DFT results

## kesterite-type Cu₂ZnSnS₄
r²SCAN+rVV10 results
enthalpy of formation: -0.57 eV per atom
lab value: formation enthalpy = -468 kJ/mol (at 298 K, by reaction calorimetry from simple sulphides)

## C15 ZrIr₂
r2SCAN results
mass per unit volume: 15.69 g cm⁻³
energy above the convex hull of competing phases: 114 meV atom⁻¹
cohesive energy (E_coh): 7.39 eV per atom
DOS at the Fermi level: 0.88 per eV per atom

## AgMnCl₃ (space group C2/m)
r²SCAN+U+rVV10 results
highest magnetic moment on any atom: 4.50 μB
magnetic polarization J: 0.00 T
lowest energy among non-FM spin configurations, referenced to FM: -13 meV per magnetic atom

## AgCdVO₄ (space group I4̄)
r2SCAN results
total magnetic moment per atom: 0.00 Bohr magnetons per atom